Q: What does r2SCAN+D3 give for Nd2Ti2O7 (P21) (remark: 4f levels left out)?
A: The theoretical min. direct gap is 3.36 eV.

Q: What does BLYP give for infinite-layer LaNiO2?
A: The elastic tensor component C33 is 230 GPa, the elastic tensor component C44 is 30.5 GPa and the elastic tensor component C66 is 75.0 GPa.

Q: What does PET-MAD, harmonic, on a structure that the potential relaxed and DFT didn't give for NaCl-type tin telluride (remark: too near zero to be told from an imaginary frequency; without LO-TO splitting)?
A: The ω_max(Γ) is 7 cm-1.
Experiment gives it a zone-centre TO phonon of 25.8 cm⁻¹ (rock salt, 4 K).

Q: What does r2SCAN+rVV10 give for rhombohedral bismuth telluride?
A: The theoretical min. direct gap is 0.70 eV.
As measured, it has a smallest direct gap of 0.18 eV.

Q: What does r2SCAN+U give for pyrophanite (MnTiO3) (R-3) (remark: in its own antiferromagnetic order)?
A: The net spin moment is 0.0 μB per atom.

Q: What does BEEF-vdW give for orthorhombic BaLa2In2Se7 (#55)?
A: The unit-cell edge length a is 12.375 Å, the b lattice parameter is 13.187 Å and the cell length c is 4.257 Å.

Q: What does MS2 give for Fe2Mo3O8 (P63mc)?
A: The net spin moment is 0.0 μB per atom.

Task: estimate the DFT-LDA result for wakefieldite (cerium vanadate).
Answer: elastic tensor component C33 326 GPa, elastic tensor component C44 39.9 GPa and elastic tensor component C66 11.8 GPa

Task: estimate the r2SCANh result for orthorhombic BaEu2ZnO5 (#62).
Answer: theoretical min. direct gap 1.98 eV

Q: What does PBE0 give for YbCl2 (Pbca)?
A: The unit-cell edge length a is 6.754 Å, the b lattice parameter is 13.295 Å and the cell length c is 6.970 Å.
Experimentally, it has a = 6.7, b = 13.18, c = 6.96 Å (diffraction, on the paper's own axes).

Task: estimate the SCAN result for rhombohedral Na3Sn2ClF6 (#167).
Answer: unit-cell edge length a 5.677 Å and cell length c 42.677 Å
In experiments on it, a = 5.741, c = 43.503 Å (296 K, X-ray diffraction).

Task: estimate the AM05 result for C (Fd-3m).
Answer: isotropic modulus of rigidity 531 GPa, isotropic Young's modulus 1146 GPa, Poisson coefficient ν in the isotropic approximation 0.0780, elastic tensor component C11 1075 GPa, elastic tensor component C12 141 GPa and elastic tensor component C13 141 GPa
In experiments on C (Fd-3m), the shear modulus is 535 GPa (diamond, isotropic average), the Young's modulus is 1140 GPa (single crystal, GHz ultrasonic interferometry), the Poisson's ratio is 0.07 (diamond, indenter), the C11 is 1076 GPa (diamond, single crystal, 293 K, ultrasonic) and the C12 is 125 GPa (cubic, single crystal).

Q: What does PBE0 give for Ba2B6O9(OH)4 (P21)?
A: The unit-cell edge length a is 6.871 Å, the b lattice parameter is 8.718 Å, the cell length c is 8.513 Å and the beta is 100.90 °.

Q: What does DFT-LDA give for C15 CaAl2?
A: The elastic tensor component C33 is 125 GPa, the elastic tensor component C44 is 45.5 GPa and the elastic tensor component C66 is 45.5 GPa.

Q: What does optB88-vdW give for C15 TaV2?
A: The elastic tensor component C33 is 253 GPa, the elastic tensor component C44 is 28.0 GPa and the elastic tensor component C66 is 28.0 GPa.

Q: What does HSE06+D3 give for Bi4GeTe7 (P-3m1)?
A: The volume is 31 Å3/atom.